How well do first-principles methods describe Er2Te5O13 (P-1)?

### Volume
| source | value | notes |
|---|---|---|
| lab | 15.19 Å³/atom | diffraction |
| r2SCAN+rVV10 | 14.79 Å³/atom | calculated |